DFT results

Pb3Bi(PO4)3 (space group Cc)
functional: vdW-DF-cx
formation energy per atom: -1.96 eV per atom

AuSe (gold monoselenide) (space group No. 12)
functional: PET-MAD (a learned potential that was trained on r2SCAN), at its own relaxed structure and not DFT's
formation energy per atom: -0.11 eV per atom
experiment: formation enthalpy = -3.9 kJ/mol (β, 298 K)

type-II clathrate Na3Si17
functional: r2SCANh
formation energy per atom: 0.01 eV per atom

EuAuSb (space group No. 194)
functional: BLYP
formation energy per atom: -0.89 eV per atom

Magnéli phase violet tungsten oxide
functional: revTPSS
formation energy per atom: -2.07 eV per atom
experiment: formation enthalpy = -13800 kJ/mol (monoclinic)

alpha-beryllium chloride (space group No. 72)
functional: PET-OMATPES (a learned potential that was trained on r2SCAN), at its own relaxed structure and not DFT's
formation energy per atom: -1.65 eV per atom
experiment: formation enthalpy = -490 kJ/mol (powder, 298 K, reaction calorimetry)

NaCl-type ytterbium monosulfide
functional: optB86b-vdW
formation energy per atom: -2.26 eV per atom
experiment: formation enthalpy = -97.9 kcal/mol (298 K)

KSbSe2 (space group P-1)
functional: revPBE
formation energy per atom: -0.69 eV per atom

Y2Mo4O15 (space group No. 14)
functional: rev-vdW-DF2
formation energy per atom: -2.55 eV per atom

7M weberite calcium pyrotantalate
functional: PBE
formation energy per atom: -3.04 eV per atom

L21 Ni2TiGa
functional: revTPSS
formation energy per atom: -0.59 eV per atom
experiment: formation enthalpy = -170 kJ/mol (give or take 0.023, by high-temperature direct reaction calorimetry)

L12 PdCu3
functional: PBE+D3
formation energy per atom: -0.09 eV per atom

wurtzite ZnS (space group P63mc)
functional: vdW-DF3-opt2
formation energy per atom: -0.85 eV per atom
experiment: ZnS (zinc blende, F-43m): formation enthalpy = -49.2 kcal/mol (298 K)

farringtonite (magnesium phosphate)
functional: r2SCAN0
formation energy per atom: -2.92 eV per atom
experiment: formation enthalpy = -3780 kJ/mol (powder, 298 K, tabulated thermochemical value)

alpha-quartz-type gallium arsenate
functional: BLYP
formation energy per atom: -1.46 eV per atom
experiment: formation enthalpy = -240.6 kcal/mol (298 K)

orthorhombic SiP (space group Cmc21)
functional: MS2
formation energy per atom: -0.18 eV per atom
experiment: formation enthalpy = -61.9 kJ/mol (298 K)

HoIr (space group No. 221)
functional: PET-OMat (a learned potential that was trained on PBE), at its own relaxed structure and not DFT's
formation energy per atom: -0.86 eV per atom
experiment: formation enthalpy = -161 kJ/mol, or -0.836 eV/atom (298 K, high temperature calorimetry)

hexagonal lithium iodate
functional: r2SCAN+D3
formation energy per atom: -1.04 eV per atom
experiment: formation enthalpy = -503 kJ/mol (298 K)

K2Sn2S5 (space group No. 15)
functional: r2SCAN0
formation energy per atom: -0.93 eV per atom

Li2Pd3B (space group No. 212)
functional: vdW-DF2
formation energy per atom: -0.46 eV per atom

filled skutterudite LaOs4Sb12
functional: r2SCAN+rVV10, corrected for spin-orbit coupling
formation energy per atom: -0.26 eV per atom

AlCl3 (aluminum chloride) (space group No. 12)
functional: LAK
formation energy per atom: -1.82 eV per atom
experiment: formation enthalpy = -704.3 kJ/mol (298.15 K, evaluated thermochemical table)

B1 calcium telluride
functional: PBE
formation energy per atom: -1.65 eV per atom
experiment: formation enthalpy = -263.6 kJ/mol (B1, 298.15 K)

Bi2I4O13 (space group P212121)
functional: revTPSS
formation energy per atom: -0.60 eV per atom